{"formula": "O7 Sc2 Ti2", "sg": "#227", "xc": "PBE0", "computed band gap [eV]": 4.66}
{"formula": "Hg3 Sb2", "sg": "#224", "xc": "PBEsol", "computed band gap [eV]": 0.00}
{"formula": "Mg14 Sb1 Sn1", "sg": "#38", "case": "+1.2% biaxial strain in the (001) plane", "xc": "PBEsol", "computed band gap [eV]": 0.00}
{"formula": "Se2 W1", "case": "free-standing 2D crystal", "xc": "HSE06@PBE", "computed band gap [eV]": 2.27}
{"formula": "Ge1 Mg1 O3", "sg": "#12", "case": "-1.5% biaxial strain in the (001) plane", "xc": "HSE06@PBE", "computed band gap [eV]": 4.60, "experiment": "unstrained Ge1 Mg1 O3 (Pbca): optical gap 5.68 eV (polycrystal, 295 K, diffuse reflectance)"}
{"formula": "Al3 C6 Zr4", "sg": "#194", "case": "at 10 GPa", "xc": "vdW-DF-C09", "computed band gap [eV]": 0.00}
{"formula": "beta-CuBr", "sg": "P63mc", "xc": "HSEsol", "computed band gap [eV]": 2.04, "experiment": "CuBr (F-43m): band gap 3.07 eV"}
{"formula": "O6 Pb2 Ti1 Zr1", "sg": "#99", "case": "+2.4% biaxial strain in the (001) plane, other dimensions held", "xc": "LDA", "computed band gap [eV]": 1.73}
{"formula": "Al3 In1 Sb4", "sg": "#160", "xc": "HSEsol", "computed band gap [eV]": 1.41}
{"formula": "HfVS4", "sg": "P-6m2", "case": "-0.8% biaxial strain in the (0001) plane", "xc": "PBE+D3(BJ)", "computed band gap [eV]": 0.00}
{"formula": "Hg1 Se2 Te2 Zn3", "sg": "#25", "case": "+1% biaxial strain in the (001) plane", "xc": "HSE06@PBE", "computed band gap [eV]": 1.10}
{"formula": "SnSi2Ge3", "sg": "I-4m2", "xc": "HSE06", "computed band gap [eV]": 0.82}